Within PBE0, post-perovskite calcium iridate is found to have a lattice constant a of 3.161 Å, a lattice constant b of 9.848 Å and a lattice constant c of 7.232 Å. In the lab, it shows a = 3.143, b = 9.882, c = 7.302 Å (diffraction, on the paper's own axes).